We ran DFT (LDA) on R8 Ge and found that its average DOS within approximately ±0.2 eV of the Fermi level is 0.150 states/eV per atom. When orthorhombic MoW2O9 (Cmmm, No. 65) (+2.25% [100]/[010] shear strain) is calculated with mBJ (remark: doubtful), the hole effective mass (harmonic mean over directions) is 2.017 m_0. We ran DFT (LDA) on InS (R3m) (remark: without LO-TO splitting) and found that its top zone-centre optical mode is 299 cm^-1. Measurements on InS (Pnnm) find a highest zone-centre phonon of 317.6 cm⁻¹ (single crystal, 300 K, Raman scattering). We ran DFT-PBE on orthorhombic Hf2PbSiO8 (Imm2, No. 44) (fixed SnHf2SiO8 cell) and found that its calculated direct band gap is 1.213 eV. When tetragonal Hg2CuCo (P4/mmm, No. 123) is calculated with DFT-PBE, the net magnetization is 0.3 μB per atom. We ran DFT-PBE on trigonal Mo2SSe3 (P3m1, No. 156) and found that its calculated direct band gap is 1.197 eV. When trigonal PtHfS2Se2 (P3m1, No. 156) is calculated with PBE+D3(BJ), the heat of formation is -1.0 eV/atom. We ran DFT-PBE on tetragonal MgPbO2 (P4/nmm, No. 129) and found that its volume is 15 Å3/atom. When tetragonal Al2Ga8Os3Gd2 (P4/mbm, No. 127) is calculated with PBE+U, the lattice parameter along the a axis is 8.915 Å and the c-axis lattice parameter is 6.536 Å. When B2PSb (R3m) (at 8 GPa) is calculated with DFT-PBEsol, the volume is 14 Å3/atom. When orthorhombic LaAs3O9 (C222_1, No. 20) is calculated with DFT-PBEsol, the electron effective mass is 0.65 m_0. When orthorhombic WV2CN2 (Amm2, No. 38) is calculated with DFT-r2SCAN, the average DOS within approximately ±0.2 eV of the Fermi level is 0.114 states/eV per atom. We ran optB88-vdW on MgSn3Cd2O6 (P4mm) (at 3 GPa) and found that its calculated direct band gap is 0.899 eV. When rhombohedral AlGa2ScS6 (R3, No. 146) is calculated with MACE-MPA-0 (machine-learned potential), the heat of formation is -0.9 eV/atom. When monoclinic ZnMgO2 (Cm, No. 8) (+2% (100) biaxial strain, out-of-plane dimension fixed) is calculated with HSE06+D3(BJ)-ATM, the calculated direct band gap is 3.604 eV. As measured, ZnMgO2 (alloy, P63mc) has a band gap of 4.5 eV (film). We ran GFN1-xTB (tight binding) on monoclinic Ga6P4SbAs (Pm, No. 6) (-3.6% biaxial strain parallel to (001)) and found that its E_strain is 28.88 meV atom⁻¹ and its mean in-plane stress (negative in compression) is -5.754 GPa. We ran PET-MAD-S 1.6 (machine-learned potential) on hexagonal ScRbO2 (P6_3/mmc, No. 194) (-3% biaxial strain parallel to (0001)) and found that its volume is 14 Å3/atom. Experiment gives unstrained ScRbO2 (P63/mmc) a volume of 14.63 Å³/atom (diffraction). We ran rev-vdW-DF2 on W2S3Se (P3m1) and found that its volumetric mass density is 8.202 g/cm3, its average nearest-neighbor distance ⟨dNN⟩ is 2.452 Å, its lattice parameter along the a axis is 3.209 Å, its c-axis lattice parameter is 12.32 Å and its ⟨dNN⟩ (W site, 6-fold coordination) is 2.464 Å. We ran DFT-r2SCAN on rhombohedral PtFe2CrTi4 (R3m, No. 160) (fixed Ti4CrFe2Ni cell) (remark: doubtful) and found that its average DOS within approximately ±0.2 eV of the Fermi level is 0.205 states/eV per atom. When a sheet of Zr2PtSe6 (on the lattice of HfZr2Se6) is calculated with DFT-HSE06, the VBM depth below vacuum is 6.0 eV. When hexagonal Pt6GeSi2 (P-62m, No. 189) is calculated with AM05, the average DOS within approximately ±0.2 eV of the Fermi level is 0.222 states/eV per atom. When monoclinic CrF2 (P2_1/c, No. 14) (uniaxial strain ∥ [100]: +0.75%) is calculated with LAK, the hole effective mass (harmonic mean over directions) is 5.585 m_0 and the maximum local spin moment is 3.746 Bohr magnetons. In the lab, unstrained CrF2 (P21/c) shows an ordered moment of 3.96 μB (for Cr, 4.2 K). When orthorhombic CrZrS2 (Pmm2, No. 25) is calculated with MACE-MPA-0 (machine-learned potential) (remark: not the ground state), the volume is 17 Å3/atom. When orthorhombic B3N2P (Imm2, No. 44) (uniaxial strain ∥ [100]: -1.6%) is calculated with GFN1-xTB (tight binding), the electron effective mass is 0.65 m_0.